PET-OMat-S (machine-learned potential) predicts that L12 Pt3Ge (space group Pm-3m, no. 221) has a mean atomic volume of 15.6 Å^3/atom. r2SCAN+SOC gives Si3Te4 (space group R-3m, no. 166) (remark: doubtful: it includes the strain energy of another functional's geometry) an E_form of 0.13 eV atom⁻¹. r2SCAN gives Cd5Hg2S6Se (space group Imm2, no. 44) (uniaxially strained by -1% along [100]) a lowest optical phonon frequency at Γ (imaginary shown as negative) of 15.94 cm^-1. HSE06 predicts that AgGaSe2 (space group P4_2/m, no. 84) (using the AuGaSe2 cell parameters) has a calculated E_g^dir of 3.586 eV. As measured, unstrained AgGaSe2 (I-42d) has a band gap of 1.8 eV (powder, optical band gap).